formula, space group, system, theory, remark, result, experimental value
tetragonal Hf3SnO8, P-4m2, -, r2SCAN, -, calculated energy band gap 3.3 eV, -
tetragonal Hf2MoPt, P4/mmm, -, RPA@r2SCAN, -, formation energy per atom -0.6 eV atom⁻¹, -
tetragonal Ru5CoNi2, I4/mmm, at 4 GPa, OFR2, -, calculated energy band gap 0.0 eV, -
rhombohedral BaGeF, R-3m, -, r2SCAN, -, formation energy per atom -2.4 eV atom⁻¹, -
tetragonal Mg2SnSiN4, I-42m, -, optB88-vdW, -, electron band mass 0.25 m0, -
orthorhombic nickel trialuminide, Pmmm, -, vdW-DF, -, softest optical mode frequency at q = 0 (negative if unstable) 108.8 cm-1, -
triclinic C23H25NO4, P-1, at 2 GPa, HSE06+D3(BJ), doubtful: the cell isn't fully relaxed; without LO-TO splitting, highest optical phonon frequency at Γ 3291 cm-1, -
rutile tantalum(IV) oxide, P42/mnm, -2.4% biaxial strain in the (110) plane, PBEsol, -, "electronic DOS in a window of about ±0.2 eV centered on the Fermi energy 0.362 states/eV per atom; elastic strain energy 29.52 meV atom⁻¹; average in-plane normal stress (+ tensile, − compressive) -17.56 GPa", -
hexagonal Mg4ScAlO7, P63/mmc, -, SevenNet-0 (machine-learned potential), without LO-TO splitting, highest optical phonon frequency at Γ 731 cm-1, -
trigonal MgHgS2, P3m1, at 2 GPa, PBEsol, -, hole eff. mass (directional harmonic avg.) 0.319 m0, -
trigonal Mg2Al2Se5, P-3m1, at 3 GPa, SCAN+rVV10, -, calculated direct band gap 2.052 eV, -
monoclinic InSbF6, C2/m, +3% uniaxial strain along [100], B3LYP, -, calculated energy band gap 4.5 eV, -
monoclinic VPtGe, P21/m, -, PBEsol, -, ΘD (elastic) 346.2 K, -
monoclinic diarsenic tritelluride, -, "+3% uniaxial strain along [001], other dimensions held", rev-vdW-DF2, -, electron band mass 0.18 m0, unstrained As2Te3 (C2/m): electron mass 0.36 m_e (300 K)
cubic Rb2MgCdF6, Fm-3m, +2% biaxial strain in the (001) plane, r2SCAN, -, mean atomic volume 16 Å³ per atom, -
tetragonal LaCuAuGe2, I-4m2, -, PET-OMAD-S (machine-learned potential), without LO-TO splitting, highest optical phonon frequency at Γ 240 cm-1, -
monoclinic Na2CuF4, P21/c, +2.4% biaxial strain in the (010) plane, PET-OMat-S (machine-learned potential), -, mean atomic volume 13 Å³ per atom, unstrained Na2CuF4 (P21/c): volume 12.26 Å³/atom (diffraction)
trigonal Sn4GeS4Se6, P3m1, -, r2SCAN+D3(BJ), -, formation energy per atom -0.4 eV atom⁻¹, -
tetragonal WPt7, I4/mmm, -, LAK, -, electronic DOS in a window of about ±0.2 eV centered on the Fermi energy 0.896 states/eV per atom, -
Rb6H4ClF, C2/m, on the lattice of K6H4ClF, evGW0@r2SCAN, -, calculated energy band gap 6.3 eV, -
HgScAu, P-62m, -, HSE06, -, formation energy per atom -0.6 eV atom⁻¹, -
ZrNb3Si2, Fmm2, -, r2SCAN, -, maximum first-shell bond length around niobium 3.382 Å, -
tetragonal Ir3Cu, I4/mmm, -, MACE-MPA-0 (machine-learned potential), -, modulus of rigidity (Hill average) 125.3 GPa; Young's modulus (Voigt–Reuss–Hill average) 332.0 GPa; elastic stiffness constant C11 422.9 GPa; elastic stiffness constant C12 262.9 GPa; elastic stiffness constant C13 250.9 GPa; elastic stiffness constant C33 465.7 GPa, -
trigonal AlSbSe2Te, P3m1, -, r2SCAN+rVV10, -, mean atomic volume 26 Å³ per atom, -
orthorhombic manganese tetraboride, Pnnm, +1.5% uniaxial strain along [100], r2SCAN, -, maximum first-shell bond length around boron 2.152 Å; ⟨ε⊥⟩ -0.190 %, -
Ba2SrInO, P4/mmm, -, r2SCAN, -, bulk modulus B0 36 GPa, -
orthorhombic BaPbNCl, Pmm2, -, rVV10, -, electronic DOS in a window of about ±0.2 eV centered on the Fermi energy 0.285 states/eV per atom; average band velocity magnitude at EF 3.878 10⁵ m/s, -
cubic In2AsSb, F-43m, -, PET-OMat-S (machine-learned potential), -, formation energy per atom -0.2 eV atom⁻¹, -
monoclinic Cu2GeSeS2, Cc, -, PET-OMAD-S (machine-learned potential), -, modulus of rigidity (Hill average) 28.55 GPa; Young's modulus (Voigt–Reuss–Hill average) 76.12 GPa; VRH Poisson's ratio 0.333; longitudinal sound velocity vl (polycrystalline) 4.766 km/s; transverse sound velocity vt of the polycrystalline aggregate 2.385 km/s; ΘD (elastic) 299.0 K, -
Mg3W2N6, I4/mmm, -, PET-MAD-S 1.6 (machine-learned potential), -, formation energy per atom -0.7 eV atom⁻¹, -
CrSnO2, P63/mmc, spins parallel, PBEsol, -, calculated energy band gap 0.0 eV, -
trigonal SrCuO6I, P-31c, -2% biaxial strain in the (0001) plane, PBEsol, -, "elastic strain energy 8.084 meV atom⁻¹; average in-plane normal stress (+ tensile, − compressive) -4.663 GPa", -